Computed values

hybrid DFT (HSE06) gives ordered Mg0.6Zn0.4S (R3m) (on the lattice of Cd3Zn2S5) a theoretical lowest direct band-gap energy E_dir of 3.339 eV.

HSEsol predicts that zinc metatitanate (ZnTiO3) (P-1) (+1% biaxial strain in the (001) plane) has a theoretical lowest direct band-gap energy E_dir of 4.937 eV. In experiments on unstrained ZnTiO3 (R-3), the band gap is 3.1 eV.

PBE0 gives elemental nitrogen (N) (Immm) (at 4.5 GPa) a theoretical lowest direct band-gap energy E_dir of 9.755 eV. Experimentally, N2 (Pa-3) has an optical gap of 8.5 eV (film, 6 K, VUV absorption).

vdW-DF-cx gives ordered Mg0.6Cd0.4Se (I-4m2) a theoretical lowest direct band-gap energy E_dir of 1.480 eV.

HISS predicts that 3C-SiC (F-43m) (+4.5% biaxial strain in the (111) plane) has a theoretical lowest direct band-gap energy E_dir of 5.932 eV. When unstrained SiC (cubic, F-43m) is measured, the smallest direct gap is 6.0 eV (300 K).

hybrid DFT (HSE06) gives CaAg2Se2 (P-3m1) a theoretical lowest direct band-gap energy E_dir of 1.488 eV and a reciprocal of the direction-averaged inverse hole effective mass of 0.633 m₀.

WC predicts that CsI2 (C2/m) has a theoretical lowest direct band-gap energy E_dir of 1.713 eV.

WC predicts that α-quartz silicon dioxide (P3221) (at 3 GPa) has a theoretical lowest direct band-gap energy E_dir of 6.405 eV. In experiments on SiO2 (P42/mnm) at ambient pressure, the optical gap is 8.75 eV (single crystal, 290 K, optical absorption threshold).